Q: What does PBEsol give for TiSe (space group P63/mmc, no. 194) (lattice parameters set to TiTe values)?
A: The density of electronic states g(E) within roughly 0.2 eV on either side of the Fermi level is 0.966 states/eV per atom and the ⟨v_F⟩ is 1.948 10⁵ m/s.

Task: estimate the PBE result for InGaNAs (space group R3m) (-1.2% biaxial strain in the (0001) plane).
Answer: density of electronic states g(E) within roughly 0.2 eV on either side of the Fermi level 0.317 states/eV per atom, E_strain 1.179 meV per atom and mean in-plane stress σ_∥ (positive = tensile) -0.855 GPa

Task: estimate the rVV10 result for ordered Hf0.25Ti0.75Si (space group Pmmm, no. 47) (at a pressure of 5 GPa).
Answer: density of electronic states g(E) within roughly 0.2 eV on either side of the Fermi level 0.497 states/eV per atom

Q: What does RPBE give for SrGaAl2Si (space group P-3m1, no. 164) (under uniaxial strain of +2% in the [1-100] direction)?
A: The density of electronic states g(E) within roughly 0.2 eV on either side of the Fermi level is 0.318 states/eV per atom.

Task: estimate the PBEsol result for Pd2Ni2SiGe3 (space group Pm).
Answer: density of electronic states g(E) within roughly 0.2 eV on either side of the Fermi level 0.329 states/eV per atom

Q: What does r2SCAN give for IrPtSi2 (space group P21/m, no. 11) (+2% biaxial strain in (010), no Poisson relaxation)?
A: The density of electronic states g(E) within roughly 0.2 eV on either side of the Fermi level is 0.140 states/eV per atom.

Q: What does PBE give for a sheet of MoReSe4?
A: The density of electronic states g(E) within roughly 0.2 eV on either side of the Fermi level is 0.421 states/eV per atom.

Q: What does PBE give for a sheet of NbS2?
A: The density of electronic states g(E) within roughly 0.2 eV on either side of the Fermi level is 0.887 states/eV per atom and the in-plane ⟨Y_2D⟩ is 88.26 N/m.

Task: estimate the PBEsol result for Ta4Nb2N3 (space group Cm, no. 8) (biaxial ε_∥ = +2%, (001) plane).
Answer: density of electronic states g(E) within roughly 0.2 eV on either side of the Fermi level 0.382 states/eV per atom, E_strain 14.55 meV per atom and mean in-plane stress σ_∥ (positive = tensile) 9.130 GPa

Q: What does PBE give for ordered Ti0.5Hf0.5GeSi (space group C2, no. 5)?
A: The density of electronic states g(E) within roughly 0.2 eV on either side of the Fermi level is 0.352 states/eV per atom.

Task: estimate the PBE result for ordered W0.5Mo0.5N (space group P3m1, no. 156).
Answer: density of electronic states g(E) within roughly 0.2 eV on either side of the Fermi level 0.678 states/eV per atom, ⟨v_F⟩ 3.508 10⁵ m/s, isotropically averaged Drude plasma energy 5.002 eV, in-plane Drude plasma frequency 4.440 eV, unscreened plasma frequency along c 5.969 eV and directionally averaged resistivity–mean free path product 9.339 10⁻¹⁶ Ω m²

Q: What does r2SCAN give for Sn4SiGe5 (space group Imm2) (-1.5% biaxial strain in the (001) plane)?
A: The density of electronic states g(E) within roughly 0.2 eV on either side of the Fermi level is 0.052 states/eV per atom, the E_strain is 4.044 meV per atom and the mean in-plane stress σ_∥ (positive = tensile) is -1.612 GPa.

Q: What does revPBE give for zinc-blende Sn0.5Ge0.5 (remark: doubtful)?
A: The density of electronic states g(E) within roughly 0.2 eV on either side of the Fermi level is 0.047 states/eV per atom.

Experiment gives Mn3ZnN (Pm-3m) an ordered moment of 0.617 μB (cubic, for Mn, 4.2 K, Mn I site).
Task: estimate the PBE result for Mn3ZnN (space group Pm-3m, no. 221) (remark: not the ground state).
Answer: density of electronic states g(E) within roughly 0.2 eV on either side of the Fermi level 0.839 states/eV per atom, spin polarisation in the vicinity of the Fermi level -21.83 % and maximum atom-resolved spin moment 1.438 μ_B

Task: estimate the PBEsol result for ScMn2Sb2 (space group P-3m1, no. 164) (biaxial ε_∥ = +2.4%, (0001) plane).
Answer: density of electronic states g(E) within roughly 0.2 eV on either side of the Fermi level 0.789 states/eV per atom, maximum atom-resolved spin moment 3.322 μ_B, E_strain 8.000 meV per atom and mean in-plane stress σ_∥ (positive = tensile) 2.665 GPa

Task: estimate the PBE result for WSiC2 (space group P3m1, no. 156).
Answer: density of electronic states g(E) within roughly 0.2 eV on either side of the Fermi level 0.402 states/eV per atom

Q: What does r2SCAN give for PdNiIn3 (space group P3m1) (+1.5% uniaxial strain along [11-20])?
A: The density of electronic states g(E) within roughly 0.2 eV on either side of the Fermi level is 0.288 states/eV per atom.

Task: estimate the LDA result for PdCoGe2 (space group Pmn21, no. 31).
Answer: density of electronic states g(E) within roughly 0.2 eV on either side of the Fermi level 0.386 states/eV per atom

Task: estimate the PBE result for δ′-LiAl3 (space group Pm-3m, no. 221) (uniaxially strained by +1.5% along [111], zero transverse strain).
Answer: density of electronic states g(E) within roughly 0.2 eV on either side of the Fermi level 0.318 states/eV per atom and ⟨v_F⟩ 11.89 10⁵ m/s

Task: estimate the PBE result for CoCuAl2 (space group P4/mmm, no. 123) (lattice parameters set to RhCuAl2 values).
Answer: density of electronic states g(E) within roughly 0.2 eV on either side of the Fermi level 0.344 states/eV per atom, ⟨v_F⟩ 6.387 10⁵ m/s, spin polarisation in the vicinity of the Fermi level -0.63 % and maximum atom-resolved spin moment 0.644 μ_B

Experimentally, unstrained MnPd2Sb (Fm-3m) has an ordered moment of 4.4 μB (for Mn, magnetic and neutron diffraction study).
Task: estimate the LDA (VWN) result for Heusler MnPd2Sb (space group Fm-3m, no. 225) (under uniaxial strain of -0.8% in the [001] direction).
Answer: density of electronic states g(E) within roughly 0.2 eV on either side of the Fermi level 0.454 states/eV per atom, ⟨v_F⟩ 5.194 10⁵ m/s, spin polarisation in the vicinity of the Fermi level -17.04 % and maximum atom-resolved spin moment 3.888 μ_B

Task: estimate the rVV10 result for a free-standing 2D crystal of HfTe2.
Answer: density of electronic states g(E) within roughly 0.2 eV on either side of the Fermi level 0.222 states/eV per atom

Task: estimate the PBEsol result for Li4NbO4 (space group I4/m) (+1% biaxial strain in the (001) plane).
Answer: density of electronic states g(E) within roughly 0.2 eV on either side of the Fermi level 0.030 states/eV per atom, E_strain 0.686 meV per atom and mean in-plane stress σ_∥ (positive = tensile) 1.391 GPa

Q: What does r2SCAN give for alpha-NiS (space group P63/mmc) (+1.2% biaxial strain in the (11-20) plane)?
A: The density of electronic states g(E) within roughly 0.2 eV on either side of the Fermi level is 0.590 states/eV per atom.